r2SCAN meta-GGA predicts that ThGa in Pnma has a volume of 25.7 Å³ per atom. Experiment gives ThGa (Pnma) a volume of 25.58 Å³/atom (diffraction).
DFT (PBEsol) gives ordered Mn3Ga0.5Al0.5 in Cmmm (+0.8% isotropic strain within the (001) plane) a theoretical band gap of 0.00 eV.
DFT (PBE) gives Mn10PdAg3 in P63/mmc a volume of 16.6 Å³ per atom.
vdW-DF-cx predicts that a sheet of TiSe2 (remark: without LO-TO splitting) has a top optical phonon of 293 cm⁻¹.
DFT (PBE) gives AgCo in P-6m2 a volume of 14.6 Å³ per atom.
DFT-LDA predicts that CoNiGeSi in Pmn21 has a volume of 11.9 Å³ per atom.
PBE+U predicts that CsLi3Gd2Te5 in Cmcm has an energy of formation of -1.46 eV per atom.
MS2 predicts that WC-type MoN in P-6m2 has a density of states within about 0.2 eV of the Fermi level of 0.539 states/eV per atom and a mean Fermi velocity of 6.438 10⁵ m/s.
DFT-LDA predicts that ScTiN2 in P4/mmm (10 GPa) has a density of states within about 0.2 eV of the Fermi level of 0.266 states/eV per atom and a mean Fermi velocity of 7.035 10⁵ m/s.
DFT (PBE) gives LaBiFe2O6 in R32 a density of states within about 0.2 eV of the Fermi level of 0.497 states/eV per atom, a spin polarisation near the Fermi level of -55.98 % and a largest spin moment on one atom of 3.003 μB.
DFT (PBE) gives ordered In0.5Ga0.5Sb0.75P0.25 in R3m (uniaxial strain ∥ [11-20]: +1.5%) (remark: doubtful) an energy relative to the unstrained cell of 0.554 meV/atom.
DFT (PBEsol) predicts that WSiGe in P3212 (uniaxial strain ∥ [0001]: -1.5%) has a volume of 14.0 Å³ per atom.
MEAM (force field) gives Co in Fmmm (remark: not the ground state; doubtful: it relaxed to a cell whose proportions differ from the given one's by over 8%) a volume of 11.1 Å³ per atom. Measurements on Co (Fm-3m) find a volume of 11.13 Å³/atom (291 K, diffraction).
MACE-MPA-0 (machine-learned potential) predicts that Ba5Si3 in I4/mcm has a bulk modulus of 27 GPa.
DFT (PBE) gives Mn3CoCu2Al6 in P2/m (at 4.5 GPa) a density of states within about 0.4 eV of the Fermi level of 0.483 states/eV per atom, a spin polarisation near the Fermi level of -20.62 % and a largest spin moment on one atom of 2.136 μB.
DFT (PBE) gives CdHgAsCl in P3m1 a density of 5.533 g/cm³, a mean distance to the nearest neighbour of 2.638 Å, a lattice constant a of 4.546 Å, a lattice constant c of 7.100 Å and a mean distance from the As site to its 4 nearest neighbours of 2.618 Å.
MACE-MPA-0 (machine-learned potential) predicts that ordered Ga0.5Al1.5O3 in R3 ([11-20]–[0001] shear strain: +1.8%) has an energy relative to the unstrained cell of 1.063 meV/atom and a shear stress of 2.095 GPa.
DFT (PBE) gives VAlS3 in R32 a density of states within about 0.2 eV of the Fermi level of 0.507 states/eV per atom, a spin polarisation near the Fermi level of 99.99 % and a largest spin moment on one atom of 2.241 μB.
PBE+U predicts that Cs2BiVO4 in C2 (remark: doubtful) has a hole mass (harmonic mean over directions) of 6.474 m_e.
MACE-MPA-0 (machine-learned potential) gives NaSn3 in Pm-3m a shear modulus (Hill average) of 13.54 GPa, a Young's modulus (Hill average) of 36.68 GPa, an elastic constant C11 of 55.95 GPa, an elastic constant C12 of 35.05 GPa, an elastic constant C44 of 16.10 GPa and a Poisson's ratio (Hill average) of 0.354.
r2SCAN meta-GGA predicts that rock-salt tin antimonide (ε = +1% along [001], all other strain components zero) (remark: without LO-TO splitting) has a top optical phonon of 74 cm⁻¹.
DFT (PBE) predicts that HfZrTiN3 in P-6m2 (-0.5% isotropic strain within the (0001) plane) has a lattice constant a of 3.089 Å, a lattice constant c of 16.11 Å, a density of 8.976 g/cm³, a mean distance to the nearest neighbour of 2.217 Å, a shortest distance from Ti to its first shell of neighbours of 2.185 Å and a longest distance from Ti to its first shell of neighbours of 2.191 Å.
HSE03 predicts that TiSe2O6 in P21/c (+3% isotropic strain within the (100) plane) has a theoretical smallest direct gap of 3.864 eV.
PBE+D3(BJ) predicts that LiAlI4 (lithium tetraiodoaluminate) in P-4m2 has a volume of 33.2 Å³ per atom.
DFT (PBEsol) gives γ-titanium aluminide a volume of 15.9 Å³ per atom.
r2SCAN meta-GGA gives WSe3 (tungsten triselenide) in P6/mmm (8 GPa) a volume of 29.0 Å³ per atom.
DFT (PBEsol) gives monoclinic rubidium molybdate (uniaxial strain ∥ [100]: +0.75%) a volume of 19.9 Å³ per atom. In experiments on unstrained Rb2MoO4 (C2/m), the volume is 20.24 Å³/atom (diffraction).
DFT (PBE) predicts that ordered NbAs0.25P0.75 in C2 (uniaxial strain ∥ [010]: +1.2%) has an energy relative to the unstrained cell of 1.339 meV/atom and a uniaxial stress, positive in tension of 2.191 GPa.
DFT (PBEsol) predicts that TiV2NbO8 in Cmm2 ([001]–[100] shear strain: +2.25%) has a mean distance to the nearest neighbour of 1.907 Å, a shortest distance from V to its first shell of neighbours of 1.844 Å and a longest distance from V to its first shell of neighbours of 2.036 Å.
DFT (PBEsol) predicts that AgIn in P-6m2 (+1.5% isotropic strain within the (0001) plane) has a strain normal to the (0001) plane of -1.125 %.
DFT (PBE) gives ordered HfSn0.25Ge0.25Si0.5O4 in P-4m2 (+1.5% isotropic strain within the (001) plane) a strain normal to the (001) plane of -1.004 %.
r2SCAN meta-GGA predicts that SiO2 (silicon dioxide) in Ima2 (+0.5% isotropic strain within the (001) plane) has a theoretical smallest direct gap of 6.600 eV. Experimentally, unstrained SiO2 (P42/mnm) has an optical gap of 8.75 eV (single crystal, 290 K, optical absorption threshold).